{"formula": "HfSSe", "case": "2D sheet", "xc": "r2SCAN+D3(BJ)", "remark": "doubtful", "E_vac − E_CBM [eV]": 4.89}
{"formula": "cubic YbPdSb", "sg": "No. 216", "xc": "DFT-PBEsol", "average DOS within approximately ±0.4 eV of the Fermi level [states/eV per atom]": 5.486, "isotropic shear modulus μ (Hill approximation) [GPa]": 35.53, "aggregate Young's modulus Y (VRH) [GPa]": 93.65, "single-crystal elastic constant C11 [GPa]": 135.0, "single-crystal elastic constant C12 [GPa]": 60.98, "single-crystal elastic constant C44 [GPa]": 34.58}
{"formula": "monoclinic Sc6BC", "sg": "No. 10", "case": "1 + 1 superlattice", "xc": "DFT (r2SCAN)", "volume [A^3/atom]": 20.6}
{"formula": "MnP-type iridium monosilicide", "sg": "No. 62", "xc": "MACE-MPA-0 (machine-learned potential)", "volume [A^3/atom]": 14.4, "experiment": "volume 13.99 Å³/atom (diffraction)"}